At the PBEsol level, Ga3P2Sb (I-4m2) (constrained to the Ga3P2As lattice) shows a calculated band gap of 0.48 eV. Experiment gives Ga3P2Sb (alloy, F-43m) a band gap of 1.7 eV (film, spectroscopic ellipsometry).

According to PET-MAD-S 1.6+D3(BJ) (machine-learned potential), cubic Li3Bi (Fm-3m) has a volume of 18.0 Å³/atom.

At the PET-OMat-S (machine-learned potential) level, Sr2ZnN2 (I4/mmm) shows a mean lattice thermal conductivity at 300 K of 4.886 W/(m K), a lattice thermal conductivity across the c axis at 300 K of 4.290 W/(m K), a lattice thermal conductivity along the c axis at 300 K of 6.079 W/(m K) and a mean lattice thermal conductivity at 300 K with a single isotope of each element of 4.981 W/(m K).

At the PBEsol level, magnesium aluminate spinel (Fd-3m) (under biaxial strain of -1.5% in the (001) plane) (remark: without LO-TO splitting) shows a top optical phonon of 757 cm-1. Measurements on unstrained MgAl2O4 (cubic spinel, Fd-3m) find a highest zone-centre phonon of 768 cm⁻¹ (single crystal, confocal Raman).

According to PBEsol, BaZn (Pm-3m) (remark: doubtful) has a phonon-limited resistivity at 300 K of 24.2 μΩ cm.

According to TPSS, rubidium dichloroiodide (R-3m) has a mean electron mass of 1.07 m_e.

According to r²SCAN, delta-titanium hydride (-4.5% biaxial (001) strain at constant perpendicular cell length) has a calculated band gap of 0.00 eV. When unstrained TiH2 (Fm-3m) is measured, the band gap is 0 eV (metallic, no gap).

At the PET-OMAD-S (machine-learned potential) level, InAlN2 (R3m) (under biaxial strain of -1.6% in the (0001) plane) shows a mean lattice thermal conductivity at 300 K of 86.32 W/(m K), a lattice thermal conductivity across the c axis at 300 K of 96.69 W/(m K), a lattice thermal conductivity along the c axis at 300 K of 65.58 W/(m K) and a mean lattice thermal conductivity at 300 K with a single isotope of each element of 87.14 W/(m K).

According to MACE-MPA-0 (machine-learned potential), c-boron arsenide (under biaxial strain of +1.2% in the (110) plane) has an energy relative to the unstrained cell of 3.924 meV/atom and a mean in-plane stress, positive in tension of 3.760 GPa.

According to LDA, AlB2P2As (I-4m2) (+0.5% uniaxial strain along [001]) has a volume of 14.7 Å³/atom.

According to PBEsol, rhombohedral lanthanum aluminate (R-3c) (P = 6 GPa) has an elastic constant C13 of 117.8 GPa and an elastic constant C33 of 450.5 GPa. In the lab, LaAlO3 (R-3c) at ambient pressure shows a C13 of 93 GPa (Brillouin scattering and ultrasound) and a C33 of 411 GPa (Brillouin scattering and ultrasound).

According to vdW-DF-cx, cubic strontium fluoride has a mean electron mass of 0.50 m_e.

At the PBEsol level, Ge2SiC (P-4m2) (-2% uniaxial strain along [001]) shows an elastic constant C33 of 202.7 GPa, an elastic constant C44 of 96.29 GPa, an energy relative to the unstrained cell of 3.320 meV/atom, a uniaxial stress, positive in tension of -3.244 GPa, a Poisson's ratio (Hill average) of 0.233 and a longitudinal speed of sound in a polycrystal of 6.726 km/s.

At the PET-MAD-S 1.6 (machine-learned potential) level, AlTiCN (P3m1) shows an energy of formation of -1.00 eV/atom.

At the r²SCAN level, L12 ScPt3 shows a phonon-limited resistivity at 300 K of 16.5 μΩ cm.

At the LDA level, C14 SrMg2 shows a density of states within about 0.4 eV of the Fermi level of 0.736 states/eV per atom.